Q: What does PET-OMat-S (machine-learned potential) give for TiRh4Zn2Al in P4/mmm?
A: The mean atomic volume is 14 Å3/atom.

Q: What does mBEEF give for fcc Pd (-0.8% (110) biaxial strain)?
A: The mean atomic volume is 15 Å3/atom.
As measured, unstrained Pd (Fm-3m) has a volume of 14.75 Å³/atom (diffraction).

Task: estimate the PET-OMat-S (machine-learned potential) result for HfTiGe4 in Amm2 (-1.2% biaxial strain in the (001) plane) (remark: without LO-TO splitting).
Answer: highest optical phonon frequency at Γ 255 1/cm

Task: estimate the HISS result for Ca2Cu2BiAs in P-6m2 (remark: doubtful).
Answer: theoretical energy gap 0.4 eV

Task: estimate the PET-OMat-S (machine-learned potential) result for NaCdP in P63/mmc.
Answer: modulus of rigidity (Hill average) 15.40 GPa, polycrystalline Young's modulus (Hill) 39.38 GPa, elastic stiffness constant C11 98.11 GPa, elastic stiffness constant C12 54.80 GPa, elastic stiffness constant C13 13.02 GPa and elastic stiffness constant C33 17.83 GPa

Task: estimate the PET-OMAD-S (machine-learned potential) result for Cu2CdGeS2Se2 in Fmm2.
Answer: modulus of rigidity (Hill average) 24.10 GPa, polycrystalline Young's modulus (Hill) 64.79 GPa, Poisson's ratio from the Hill-averaged bulk and shear moduli 0.344, longitudinal sound velocity v_l (polycrystalline) 4.373 km/s, polycrystalline transverse sound velocity 2.131 km/s and Debye temperature Θ_D from the average sound velocity 258.8 K

Q: What does HISS give for LiHgBiF6 in P3 (+1% strain applied along the [0001] axis)?
A: The theoretical energy gap is 5.5 eV.

Q: What does mBEEF give for La2SrIn in P4/mmm (remark: doubtful: it relaxed to a cell whose proportions differ from the given one's by over 8%)?
A: The density of states N(E) averaged over approximately E_F ± 0.2 eV is 1.532 states/eV per atom and the average Fermi velocity is 1.459 10⁵ m/s.

Task: estimate the DFT-PBEsol result for ordered Mg0.25Cd0.75S in P-43m.
Answer: ε(0) 9

Task: estimate the r2SCAN+rVV10 result for Sr2RuRhSi2 in P-4m2.
Answer: density of states N(E) averaged over approximately E_F ± 0.2 eV 0.548 states/eV per atom

Q: What does WC give for ScGaAl2N4 in P2/m?
A: The m_e* is 0.30 m_0.

Q: What does TPSS give for Ti2Pt2GeSi in P-4m2 (+2.4% biaxial strain parallel to (001), zero out-of-plane strain)?
A: The E(ε) − E(0) is 15.61 meV atom⁻¹ and the average in-plane stress (σ_xx + σ_yy)/2 (tensile > 0) is 7.775 GPa.

Q: What does SevenNet-0 (machine-learned potential) give for K3O4Cl in I4/mmm (remark: without LO-TO splitting)?
A: The highest optical phonon frequency at Γ is 1193 1/cm.

Task: estimate the DFT-PBEsol result for IrNiSn4 in R-3m.
Answer: elastic stiffness constant C33 158.2 GPa, elastic stiffness constant C44 42.52 GPa, Poisson's ratio from the Hill-averaged bulk and shear moduli 0.348, longitudinal sound velocity v_l (polycrystalline) 4.027 km/s, polycrystalline transverse sound velocity 1.943 km/s and Debye temperature Θ_D from the average sound velocity 237.3 K

Task: estimate the MACE-MPA-0 (machine-learned potential) result for Pb3ZnSeTe3 in Cm.
Answer: lowest zone-center optical phonon frequency (negative if imaginary) 26.03 1/cm

Task: estimate the DFT (LDA) result for Li2Sn2BrCl5 in P1.
Answer: mean atomic volume 23 Å3/atom

Q: What does DFT-PBEsol give for TaRu4Al3 in P4/mmm?
A: The elastic stiffness constant C33 is 401.4 GPa, the elastic stiffness constant C44 is 116.3 GPa, the Poisson's ratio from the Hill-averaged bulk and shear moduli is 0.284, the longitudinal sound velocity v_l (polycrystalline) is 6.301 km/s, the polycrystalline transverse sound velocity is 3.462 km/s and the Debye temperature Θ_D from the average sound velocity is 479.4 K.

Task: estimate the r2SCAN+SOC result for MgAgZn2Se4 in I-42m (remark: doubtful: the average over energy may be far from the value at the Fermi level itself, and can even change the other way).
Answer: density of states N(E) averaged over approximately E_F ± 0.2 eV 0.576 states/eV per atom

Q: What does vdW-DF-cx give for VW3N4 in Amm2?
A: The theoretical energy gap is 0.0 eV.

Task: estimate the DFT-PBEsol result for YTiIr2Al in I-4m2.
Answer: density of states N(E) averaged over approximately E_F ± 0.2 eV 0.752 states/eV per atom, modulus of rigidity (Hill average) 27.76 GPa, polycrystalline Young's modulus (Hill) 78.59 GPa, elastic stiffness constant C11 174.2 GPa, elastic stiffness constant C12 137.7 GPa and elastic stiffness constant C13 137.6 GPa

Q: What does EAM (force field) give for Ti4CoCuAl4 in Amm2 (remark: doubtful: it relaxed to a cell whose proportions differ from the given one's by over 8%)?
A: The modulus of rigidity (Hill average) is 30.33 GPa, the polycrystalline Young's modulus (Hill) is 80.38 GPa, the maximum zone-centre vibrational frequency of the computational cell is 297.9 1/cm, the E_mix (ref. Ti2CoAl2 and Ti2CuAl2, both I4mm) is 1.440 meV atom⁻¹, the Poisson's ratio from the Hill-averaged bulk and shear moduli is 0.325 and the longitudinal sound velocity v_l (polycrystalline) is 5.189 km/s.

Task: estimate the MS0 result for Ti4Ru3Ag in Pmmm (remark: doubtful: it includes the strain energy of another functional's geometry).
Answer: ΔE_f -0.6 eV/atom

Task: estimate the r2SCAN+D3(BJ) result for CuCdVO4 in Cmcm.
Answer: ΔE_f -1.8 eV/atom

Task: estimate the DFT (LDA) result for YTe in P4/nmm.
Answer: density of states N(E) averaged over approximately E_F ± 0.2 eV 0.501 states/eV per atom and average Fermi velocity 5.859 10⁵ m/s